When MgBe7O8 (P3m1) is calculated with r2SCAN, the shear modulus is 134 GPa and the Young's modulus E is 329 GPa.
When V2Al2C (R-3m) is calculated with r2SCAN, the shear modulus is 106 GPa and the Young's modulus E is 261 GPa.
We ran r2SCAN on Cu3AgP8 (P21/c) and found that its shear modulus is 49 GPa and its Young's modulus E is 125 GPa.
We ran r2SCAN+rVV10 on rhombohedral GaGeAsTe (R3m) and found that its shear modulus is 22 GPa and its Young's modulus E is 53 GPa.
We ran PBEsol on Li2PtIn (F-43m) and found that its shear modulus is 24 GPa and its Young's modulus E is 65 GPa.
We ran r2SCAN on cubic ZnPo (F-43m) and found that its shear modulus is 20 GPa and its Young's modulus E is 51 GPa.
When triclinic Mn4CaO5 (P-1) is calculated with r2SCAN+U, the shear modulus is 70 GPa and the Young's modulus E is 182 GPa.
When triclinic Ta5RhO14 (P-1) is calculated with r2SCAN+rVV10, the shear modulus is 86 GPa and the Young's modulus E is 220 GPa.
When ZnBe31O32 (P3m1) is calculated with r2SCAN, the shear modulus is 158 GPa and the Young's modulus E is 383 GPa.
When monoclinic TaCrO4 (P2/c) is calculated with r2SCAN, the shear modulus is 100 GPa and the Young's modulus E is 262 GPa. Experiment gives TaCrO4 (alloy, P42/mnm) a shear modulus of 107 GPa and a Young's modulus of 268 GPa.
We ran r2SCAN+rVV10 on Ga7AlSb4As4 (P2) and found that its shear modulus is 40 GPa and its Young's modulus E is 100 GPa.
We ran r2SCAN+rVV10 on Ga2OF4 (P-1) and found that its shear modulus is 57 GPa and its Young's modulus E is 145 GPa.
We ran r2SCAN on CaNiH3 (Pm-3m) and found that its shear modulus is 61 GPa and its Young's modulus E is 151 GPa.
We ran r2SCAN+rVV10 on orthorhombic In2BiS4 (Imma) and found that its shear modulus is 10 GPa and its Young's modulus E is 28 GPa.
We ran r2SCAN+rVV10 on La3BiO (Pm-3m) and found that its shear modulus is 29 GPa and its Young's modulus E is 77 GPa.
We ran r2SCAN+rVV10 on Na3Te2Br (R-3c) and found that its shear modulus is 8 GPa and its Young's modulus E is 23 GPa.